Calculated properties

PBE+D3(BJ) predicts that a nanosheet of Zr₂HfSnTe₈ in P2/m, #10 (1 layer) has a theoretical band-gap energy of 0.00 eV. DFT-PBE gives Al₂GaPAs₂ in Imm2, #44 a theoretical band-gap energy of 1.47 eV. In the lab, bulk HfO2 (amorphous) shows a band gap of 5.7 eV (electron energy loss spectroscopy). HSE06@PBE predicts that the (100) surface of tetragonal hafnium dioxide (10.8 Å film) has a theoretical band-gap energy of 5.51 eV. Experiment gives bulk GaPO4 (P3121) a band gap of 7.1 eV. SCAN predicts that the (100) surface of GaPO₄ (gallium(III) phosphate) in I4̄, #82 (7.4 Å film) has a theoretical band-gap energy of 3.67 eV. In the lab, bulk HfS0.5Se1.5 (alloy, P-3m1) shows a band gap of 1.35 eV (300 K, optical absorption edge). DFT (LDA) predicts that a nanosheet of ordered HfS₀.₅Se₁.₅ in Pm, #6 (1 layer) has a theoretical band-gap energy of 0.55 eV. DFT (r2SCAN) predicts that the (010) surface of Ag₂CuAl₂ in Immm, #71 (7.8 Å film) has a theoretical band-gap energy of 0.00 eV. rVV10 predicts that a nanosheet of Ge₂Sb₄SeTe₇ in Cm, #8 (1 layer) has a theoretical band-gap energy of 0.17 eV. DFT (r2SCAN) gives the (001) surface of Na₄ZnCdS₄ in I222, #23 (16.3 Å film) a theoretical band-gap energy of 2.75 eV. DFT-PBEsol predicts that CdZnSn₂O₆ in R3, #146 has a theoretical band-gap energy of 1.27 eV. As measured, AlCu (body-centered orthorhombic) has a band gap of 0 eV (metallic, no gap). revPBE+D3(BJ) gives AlCu in P4/mmm, #123 a theoretical band-gap energy of 0.00 eV. In the lab, bulk GeO2 (hexagonal, quartz type, P3121) shows a band gap of 6.6 eV. DFT (LDA) predicts that the (0001) surface of α-quartz GeO2 in P3221 (9.5 Å film) has a theoretical band-gap energy of 3.39 eV. PBE+D3(BJ) gives Ga₄TeSe₂S in P2/m, #10 a theoretical band-gap energy of 0.77 eV.